First-principles data

Calculations on alpha-NiS (-2.4% [1-100] uniaxial strain, lateral dimensions fixed) with PBEsol yield an EPC constant λ of 0.712 and an electron mean free path (EMFP) at 300 K of 3.280 nm.
With r2SCAN, we obtain for Cr3Si-type Nb₃Sb (remark: doubtful) an EPC constant λ of 0.371 and an electron mean free path (EMFP) at 300 K of 5.271 nm. In the lab, it shows an electron–phonon coupling constant of 0.3 (A-15, average over Fermi surface, heat capacity).
With r2SCAN, we obtain for B1 HfN an EPC constant λ of 0.970 and an electron mean free path (EMFP) at 300 K of 4.322 nm.
With r2SCAN, we obtain for Pt an EPC constant λ of 0.703 and an electron mean free path (EMFP) at 300 K of 5.018 nm. As measured, it has an electron–phonon coupling constant of 0.6 (empirical, from tunnelling, Tc and specific heat).
With r2SCAN, we obtain for LiCd (Fd-3m) (lattice fixed to that of LiAl) an EPC constant λ of 0.344 and an electron mean free path (EMFP) at 300 K of 16.34 nm.
Calculations on LaTe (Fm-3m) (lattice fixed to that of InTe) with r2SCAN yield an EPC constant λ of 0.396 and an electron mean free path (EMFP) at 300 K of 7.263 nm.
With r2SCAN, we obtain for Rb (Im-3m) an EPC constant λ of 0.097 and an electron mean free path (EMFP) at 300 K of 53.57 nm.
With PBEsol, we obtain for NiSi₂ (Fm-3m) an EPC constant λ of 0.271 and an electron mean free path (EMFP) at 300 K of 13.34 nm.
Calculations on TiMo (P21/m) with PBEsol yield an EPC constant λ of 0.675 and an electron mean free path (EMFP) at 300 K of 3.396 nm.
With r2SCAN, we obtain for L12 HfRh₃ an EPC constant λ of 0.373 and an electron mean free path (EMFP) at 300 K of 7.941 nm.
Calculations on CsCl-type RuSi with r2SCAN yield an EPC constant λ of 0.158 and an electron mean free path (EMFP) at 300 K of 41.92 nm.
With r2SCAN, we obtain for fluorite-type LuH2 (Fm-3m) (at 8 GPa) an EPC constant λ of 0.307 and an electron mean free path (EMFP) at 300 K of 11.25 nm.
Calculations on rock-salt HfC (Fm-3m) (at 8 GPa) with PBEsol yield an EPC constant λ of 0.168 and an electron mean free path (EMFP) at 300 K of 26.98 nm.
With r2SCAN, we obtain for V (Im-3m) (remark: doubtful) an EPC constant λ of 2.122 and an electron mean free path (EMFP) at 300 K of 1.254 nm. Measurements on V (Im-3m) find an electron–phonon coupling constant of 0.6 (bcc).
With PBEsol, we obtain for B2 PdCu (Pm-3m) an EPC constant λ of 0.120 and an electron mean free path (EMFP) at 300 K of 27.55 nm.
With PBEsol, we obtain for orthorhombic OsB₂ (Pmmn) (+1.2% biaxial strain parallel to (010)) an EPC constant λ of 0.474 and an electron mean free path (EMFP) at 300 K of 6.557 nm. In the lab, unstrained OsB2 (orthorhombic, Pmmn) shows an electron–phonon coupling constant of 0.41 (ceramic, by McMillan's formula, heat capacity and Tc).